Simulation summary

| crystal | symmetry | case | functional | remark | result | lab value |
|---|---|---|---|---|---|---|
| C6H7N3OS | P21/c, monoclinic | at 2 GPa | HSE06+D3 | - | a 10.76 Å; b-axis length 5.341 Å; c lattice constant 11.78 Å; theoretical density 1.672 g/cm^3; mean nearest-neighbour (NN) spacing 1.144 Å; smallest first-neighbour distance of oxygen 1.251 Å | - |
| MoS2Se4Ta2 | P3m1, trigonal | - | TPSS | doubtful: it includes the strain energy of another functional's geometry | E_f -0.8 eV per atom | - |
| TaNbAsP | Cm | +4.5% shear strain between [100] and [010] | SevenNet-0 (machine-learned potential) | - | strain energy 6.508 meV per atom; shearing stress 2.734 GPa | - |
| gamma-O7Si2Y2 | P21/c, monoclinic | - | LDA | - | calculated minimum direct energy gap 4.888 eV | - |
| Co2Nb3NiSi3 | P3m1, trigonal | +2% uniaxial strain along [0001], other dimensions held | r²SCAN | - | DOS within ~0.2 eV of E_F 0.338 states/eV per atom; strain energy 4.505 meV per atom; longitudinal stress in uniaxial tension (+) or compression (−) 5.145 GPa | - |
| Bi2CdS4 | R-3m, rhombohedral | - | r2SCAN+D3(BJ) | - | theoretical density 6.432 g/cm^3; mean nearest-neighbour (NN) spacing 2.719 Å; a 3.982 Å; c lattice constant 37.15 Å; Cd-site bond length averaged over the 6 nearest neighbours 2.731 Å | - |
| Sr2TeI2 | R-3m | - | BEEF-vdW | - | elastic constant C13 6.49 GPa; elastic constant C33 15.71 GPa; elastic constant C44 3.94 GPa; ν (Hill average) 0.275 | - |
| BMnPb | P21/m, monoclinic | - | GGA-PBEsol | - | DOS within ~0.2 eV of E_F 0.693 states/eV per atom; spin polarisation in the vicinity of the Fermi level -26.92 %; highest spin magnetic moment among all atomic sites 2.175 Bohr magnetons | - |
| MnB4 | Pnnm | +1.5% uniaxial strain along [100] | AM05 | - | calculated band gap E_g 0.0 eV | - |
| Co6Ge6Ti | P6/mmm, hexagonal | - | r²SCAN | - | theoretical density 8.486 g/cm^3; mean nearest-neighbour (NN) spacing 2.417 Å; a 4.988 Å; c lattice constant 7.602 Å; Ti-site bond length averaged over the 20 nearest neighbours 2.997 Å | - |
| rock-salt InAs | Fm-3m | on the lattice of InP | GGA-PBEsol | - | calculated band gap E_g 0.0 eV | unstrained InAs (zinc blende, F-43m): band gap = 0.42 eV |
| Co4Ge2Hf2Si2Zr | Immm, orthorhombic | - | GGA-PBEsol | - | bulk modulus K 192 GPa | - |
| AgCu5Ni2 | C2/m, monoclinic | - | PET-OMat-S (machine-learned potential) | - | average volume per atom 12 A^3/atom | - |
| Pb2Si2CGe3 | Cmm2 | - | MS-B86bl | doubtful: it includes the strain energy of another functional's geometry | E_f 0.5 eV per atom | - |
| AsBiK6 | P-6m2, hexagonal | -0.5% biaxial strain in the (10-10) plane | SCAN+rVV10 | - | average volume per atom 40 A^3/atom | - |
| BiRhSe | P213, cubic | - | MS0 | - | calculated minimum direct energy gap 0.867 eV | - |
| CaCu2SiTe3S | Pc | - | r²SCAN | - | theoretical density 4.752 g/cm^3; mean nearest-neighbour (NN) spacing 2.396 Å; a 6.689 Å; b-axis length 6.991 Å; c lattice constant 11.14 Å; β angle of the conventional unit cell 125.1 deg | - |
| Bi3Cu2PPb2 | C2, monoclinic | - | r²SCAN | - | theoretical density 8.292 g/cm^3; mean nearest-neighbour (NN) spacing 2.493 Å; a 12.99 Å; b-axis length 6.582 Å; c lattice constant 5.921 Å; β angle of the conventional unit cell 108.4 deg | - |
| GeSe4Sn | P-42c, tetragonal | - | vdW-DF2 | - | strong-absorption onset (α = 10 μm⁻¹) 1.886 eV; 589 nm reflectivity 31.17 %; refractive index at a wavelength of 589 nm 3.386; imaginary part of the refractive index at 589 nm 0.664; refractive index at a wavelength of 193 nm 1.542; imaginary part of the refractive index at 193 nm 1.793 | - |
| AlW8 | I4/mmm, tetragonal | - | EAM (force field) | - | G_VRH 127.6 GPa; E_VRH 327.4 GPa; elastic constant C11 401.5 GPa; elastic constant C12 178.4 GPa; elastic constant C13 168.8 GPa; elastic constant C33 430.1 GPa | - |
| AlAuTe2 | I-42d, tetragonal | - | GGA-PBEsol | - | G_VRH 19.89 GPa; E_VRH 53.45 GPa; elastic constant C11 74.31 GPa; elastic constant C12 48.36 GPa; elastic constant C13 48.94 GPa | - |
| YTi2Ir2 | I4/mmm | - | PET-OMat-S (machine-learned potential) | - | E_f -0.8 eV per atom | - |
| RbMgP | P4/nmm | - | LDA | - | m_e* 0.24 m₀ | - |
| Ba7Bi3N2 | I4/mmm, tetragonal | - | optB88-vdW | doubtful: it includes the strain energy of another functional's geometry | E_f -1.1 eV per atom | - |
| C20H17ClN2O4 | P1, triclinic | at 4 GPa | PBEsol0 | - | calculated minimum direct energy gap 4.774 eV | - |
| Au4La3Sn4Y | C2/m, monoclinic | - | r²SCAN | - | average volume per atom 26 A^3/atom | - |
| C18H10Cl2O2S2 | P-1, triclinic | +1.5% uniaxial strain along [100], other dimensions held | rVV10 | doubtful | m_e* 4.76 m₀ | - |
| ORa | Fm-3m, cubic | - | r²SCAN | - | average volume per atom 24 A^3/atom | - |
| FeNiPt6 | P4/mmm, tetragonal | - | HLE17 | - | DOS within ~0.4 eV of E_F 1.166 states/eV per atom; spin polarisation in the vicinity of the Fermi level -20.31 %; highest spin magnetic moment among all atomic sites 3.381 Bohr magnetons | - |
| C3Hf3N2Nb2 | I4/mmm, tetragonal | - | r²SCAN | - | average volume per atom 12 A^3/atom | - |
| CoSi2 | Pnnm | - | r²SCAN | - | theoretical density 4.857 g/cm^3; mean nearest-neighbour (NN) spacing 2.273 Å; a 5.394 Å; b-axis length 5.602 Å; c lattice constant 2.605 Å; shortest Co nearest-neighbor distance 2.273 Å | CoSi2 (cubic, Fm-3m): density = 4.95 g/cm³ |
| AgCdInSe4Si | I-4, tetragonal | - | PET-OMat-S (machine-learned potential) | without LO-TO splitting | maximum zone-center phonon frequency (no LO-TO splitting) 208 cm-1 | - |